Simulation summary

At the DFT-r2SCAN level, tetragonal BaMg$_{8}$Al$_{4}$ (space group I4/mmm) shows an a-axis lattice constant of 10.04 Å and a lattice parameter c of 5.787 Å.
At the DFT-r2SCAN level, Ag substituting for Sn in CaSnO3 (space group R-3) (1 in 6) shows a calculated largest energy gap near the Fermi level of 1.942 eV and a calculated energy gap between occupied and unoccupied states of 0.695 eV. As measured, undoped CaSnO3 (R-3) has a band gap of 4.4 eV (powder, optical absorption).
According to HSE06+D3(BJ), a two-dimensional crystal of monoclinic ZrSnSe$_{4}$ (space group C2/m) (1 monolayer) (remark: doubtful: it includes the strain energy of another functional's geometry) has a formation enthalpy of -0.79 eV/atom.
At the DFT-HSE06 level, an Ag substitutional on Pt (Ag$_{Pt}$) in MnP-type PtSi (on 1 of 16 sublattice sites) shows a substitutional energy of 2.75 eV.
At the SCAN+rVV10 level, the (100) facet of orthorhombic CaPtGe (space group Imm2) (6.5 Å thick) shows a density of states within about 0.2 eV of the Fermi energy of 0.435 states/eV per atom.
At the DFT (LDA) level, the (10$\bar{1}$0) facet of hexagonal Sc$_{6}$RuP$_{2}$ (space group P$\bar{6}$2m) (12.4 Å thick) shows a density of states within about 0.2 eV of the Fermi energy of 1.016 states/eV per atom.
At the PET-MAD-S 1.6 (machine-learned potential) level, the (100) facet of tetragonal BaAg$_{3}$Sn (space group I4mm) (9.9 Å thick) shows a surface energy γ of 0.68 J m-2.
According to DFT-r2SCAN, trigonal SrAuSi (space group P3m1) has a density of states within about 0.4 eV of the Fermi energy of 0.511 states/eV per atom.
According to optB88-vdW, the (001) facet of monoclinic SrN (space group C2/m) (19.9 Å thick) has an E$_{vac}$ − E$_{F}$ of 1.86 eV.
At the DFT-r2SCAN level, a neutral Sn-site vacancy (V$_{Sn}$) in a sheet of Cu$_{2}$SnCl$_{6}$ (36-site supercell) shows a M$_{tot}$ per cell of 4 μB and a largest atomic spin magnetic moment of 0.427 μB.
According to HISS, monoclinic La$_{2}$Cu$_{2}$Ga (space group C2/m) has a density of states within about 0.4 eV of the Fermi energy of 0.649 states/eV per atom.
According to DFT-HSE06, the (100) facet of tetragonal NaMg$_{2}$InSe$_{4}$ (space group I$\bar{4}$2m) (9.4 Å thick) has a calculated electronic band gap of 2.15 eV.
At the PBEsol+SOC level, Ir substituting for Si in Si2N2O (space group Cmc21) (1 in 24) shows a M$_{tot}$ per cell of 0.950 μB, a largest atomic spin magnetic moment of 0.496 μB and a largest magnitude of the atomic orbital moment μ$_{L}$ of 0.017 μB.
At the DFT-r2SCAN level, a P substitutional on Sb (P$_{Sb}$) in trigonal Ba$_{6}$PtSb$_{2}$ (space group P31m) (on 1 of 6 sublattice sites) shows a density of states within about 0.4 eV of the Fermi energy of 0.857 states/eV per atom.
At the DFT-HSE06 level, orthorhombic NaBi$_{3}$O$_{4}$Br$_{2}$ (space group Amm2) shows an a-axis lattice constant of 5.549 Å, a b of 5.557 Å, a lattice parameter c of 12.79 Å, a crystallographic density D$_{x}$ of 7.355 g/cm^3, a ⟨d$_{NN}$⟩ of 2.473 Å and a minimum distance between any two atoms of 2.211 Å.
At the MACE-MPA-0 (machine-learned potential) level, orthorhombic La$_{2}$Ni$_{3}$Pd$_{4}$ (space group Fmmm) shows a V/N of 17.5 Å³/atom.
According to SG4, Ag6InAu (space group Pmm2) has a calculated electronic band gap of 0.00 eV.
At the MACE-MPA-0 (machine-learned potential) level, ScPtNiGa (space group P63mc) (remark: without LO-TO splitting) shows a top zone-centre optical mode of 219 cm⁻¹.
According to DFT-r2SCAN, Sc substituting for U (site 1 of 4) in U4B3C5 (space group Pmm2) (25% Sc) has a density of states within about 0.4 eV of the Fermi energy of 0.827 states/eV per atom.
At the DFT (LDA) level, the (11$\bar{2}$0) facet of trigonal ordered In$_{0.75}$Al$_{0.25}$As$_{0.5}$Sb$_{0.5}$ (space group P3m1) (6.6 Å thick) shows an ionization potential of 5.16 eV.
At the DFT-r2SCAN level, the (110) facet of tetragonal Ni$_{2}$AgCuIn$_{8}$ (space group P422) (13.9 Å thick) shows a density of states within about 0.2 eV of the Fermi energy of 0.468 states/eV per atom.
According to DFT-HSE06, a two-dimensional crystal of RuTlOCl$_{4}$ has a density of states within about 0.4 eV of the Fermi energy of 0.310 states/eV per atom.
At the PET-OMat-S (machine-learned potential) level, a neutral Sb-site vacancy (V$_{Sb}$) (site 2 of 2) in monoclinic Sn$_{2}$Sb$_{2}$Te$_{5}$ (space group Cm) (36-atom simulation cell, with respect to the elemental phases) shows a formation energy of 0.85 eV.
According to DFT-HSE06, tetragonal TiRuRhZn (space group P4mm) (remark: doubtful: it includes the strain energy of another functional's geometry) has a formation enthalpy of -0.77 eV/atom.
According to r2SCAN+SOC, the (0001) facet of trigonal Zr$_{2}$CuZn$_{6}$ (space group P$\bar{3}$m1) (11.0 Å thick) has an E$_{vac}$ − E$_{F}$ of 4.50 eV.
According to DFT-HSE06, monoclinic CaCdV$_{2}$O$_{7}$ (space group C2) (remark: doubtful: two programs disagree under PBEsol) has a directionally averaged hole effective mass (harmonic mean) of 3.229 m_e.
At the DFT-PBEsol level, a P substitutional on Sb (P$_{Sb}$) (5-fold site) in orthorhombic LaCu$_{2}$Sb$_{2}$ (space group Cmme) (on 1 of 12 sublattice sites) shows a substitutional energy of -0.60 eV.
At the DFT-r2SCAN level, orthorhombic Y$_{4}$Co$_{2}$NiGa (space group Pmm2) shows a V/N of 20.8 Å³/atom.
At the DFT-HSE06 level, a neutral Hf-site vacancy (V$_{Hf}$) (site 2 of 2) in tetragonal ordered Hf$_{0.75}$Ti$_{0.25}$N (space group P4/mmm) (32-atom simulation cell, with respect to the elemental phases) (remark: doubtful: it includes the strain energy of another functional's geometry) shows a formation energy of 1.97 eV.
At the DFT-PBEsol level, AlSb (space group Cm) shows a calculated electronic band gap of 0.00 eV. Experimentally, AlSb (cubic, F-43m) has a band gap of 1.62 eV (298 K).
According to DFT-r2SCAN, an In substitutional on Sn (In$_{Sn}$) (4-fold site) in cubic Ru$_{3}$Sn$_{7}$ (space group Im$\bar{3}$m) (x_In = 7.14%) has an a-axis lattice constant of 9.400 Å and an average distance from the dopant site to its 4 nearest neighbors of 2.810 Å.
At the DFT-HSE06 level, the (100) surface of GaAlAsSb (space group Pmm2) (10.5 Å film) shows an ionization potential of 5.08 eV.